B2 CoSc / GGA-PBEsol / average volume per atom 14.5 Å³/atom [experiment: volume = 15.55 Å³/atom (diffraction)]
NiGe2 (Fm-3m) / r²SCAN / D_calc 7.393 g/cm^3 / ⟨dNN⟩ 2.460 angstrom / cell length a 5.680 angstrom / mean Ge-site bond distance (CN = 4) 2.460 angstrom
AlInPSb (Pmc21) / GGA-PBEsol / bulk modulus B0 60 GPa
AuLuSrSTe2 (Cmcm) / r²SCAN / average volume per atom 27.1 Å³/atom
PbSnSe4O12 (P-1) / GGA-PBEsol / mean electronic dielectric constant ε∞ 4.082 / static refractive index n(0) averaged over directions 2.020
CSi2 (P2/m) / GGA-PBEsol / average volume per atom 12.8 Å³/atom
ZnPtPdSc (F-43m) / MS1 / density of states within about 0.2 eV of the Fermi energy 0.468 states/eV per atom / average Fermi velocity 6.526 10⁵ m/s
Fe3Si (Fm-3m), [001] axis strained uniaxially by -0.8% / LDA / calculated Eg 0.00 eV [experiment: unstrained Fe3Si (Fm-3m): band gap = 0 eV (metallic, no gap)]
LiNaH4O2BrI (Pm), at 4 GPa / r2SCAN+D3(BJ) / lowest ω_opt(Γ) (< 0 if imaginary) 79.45 cm^-1 / mean electronic dielectric constant ε∞ 3.006 / static refractive index n(0) averaged over directions 1.734
Al4CuPtY2 (Amm2), lattice parameters set to Sc2PtCuAl4 values / r²SCAN / calculated Eg 0.00 eV
Nb2AlC2 (Immm), lattice parameters set to ZrNb2C2 values / r²SCAN / ⟨dNN⟩ 2.215 angstrom / mean Al-site bond distance (CN = 4) 2.276 angstrom
InAl2 (C2/m) / LDA / density of states within about 0.2 eV of the Fermi energy 0.433 states/eV per atom